formula; space group; system; expt.; theory; remark; result
Sb2Sr2CaFe2O8; I4/mmm; -; -; PBE+D3(BJ); -; maximum spin magnetic moment on a single atom 2.160 Bohr magnetons
AgCrSe2; R3m; -0.5% biaxial strain in the (0001) plane; unstrained AgCrSe2 (layered R3m, ordered Ag): ordered moment = 2.58 μB (for Cr, 1.5 K, neutron powder diffraction); PBE+U; -; "maximum spin magnetic moment on a single atom 3.388 Bohr magnetons; E(ε) − E(0) 0.316 meV atom⁻¹; mean biaxial stress (tension positive) -0.429 GPa"
Eu₂Ni₅C₃; P4/mbm; -; -; PBE+U; -; maximum spin magnetic moment on a single atom 6.690 Bohr magnetons
NaTl2MnF6; I4/mmm; -; -; PBE+U; -; maximum spin magnetic moment on a single atom 3.820 Bohr magnetons
CdMnSSe; Cm; -0.5% equibiaxial strain in (001); -; optB88-vdW; -; "maximum spin magnetic moment on a single atom 4.502 Bohr magnetons; E(ε) − E(0) 0.289 meV atom⁻¹; mean biaxial stress (tension positive) -0.297 GPa"
Hf₄RhNi; F4̄3m; -; -; DFT (PBE); -; maximum spin magnetic moment on a single atom 0.000 Bohr magnetons
MnIn2O4; Fd-3m; +0.75% biaxial strain in the (001) plane; -; AM05+U; -; maximum spin magnetic moment on a single atom 4.593 Bohr magnetons
iron microcline (KFeSi₃O₈); -; -; -; PBE+U; -; maximum spin magnetic moment on a single atom 4.280 Bohr magnetons
VSnS₄; P3̄m1; -; -; DFT-LDA; -; maximum spin magnetic moment on a single atom 0.985 Bohr magnetons
MnFeTi₂O₆; R3; -; -; r2SCAN meta-GGA; not the ground state; maximum spin magnetic moment on a single atom 4.422 Bohr magnetons
NaInV₂O₆; C2/c; -; -; r2SCAN meta-GGA; -; maximum spin magnetic moment on a single atom 0.000 Bohr magnetons
FeOF; Pmn2₁; -3.6% equibiaxial strain in (001); unstrained FeOF (P42/mnm): ordered moment = 4.8 μB (for Fe, 4.2 K); r2SCAN meta-GGA; -; "maximum spin magnetic moment on a single atom 3.959 Bohr magnetons; mean biaxial stress (tension positive) -6.975 GPa"
rock salt GdS; -; +3% equibiaxial strain in (112̄0); -; r2SCAN meta-GGA; -; maximum spin magnetic moment on a single atom 6.828 Bohr magnetons
Cs2CuV3F12; C2/m; -; -; PBE+U; -; maximum spin magnetic moment on a single atom 2.040 Bohr magnetons
alpha-BiFeO₃; -; pressure: 4.5 GPa; BiFeO3 (R3c): ordered moment = 3.9 μB (for Fe, give or take 0.2, including the spin that spreads onto neighbouring oxygen, at 5 K, by inelastic neutron scattering, on a single crystal); PBEsol+U; -; maximum spin magnetic moment on a single atom 4.169 Bohr magnetons
MnZnSb₂O₇; C2; [010] axis strained uniaxially by +1.6%; -; r2SCAN meta-GGA; -; "maximum spin magnetic moment on a single atom 4.539 Bohr magnetons; E(ε) − E(0) 0.307 meV atom⁻¹; tension-positive uniaxial stress 0.579 GPa"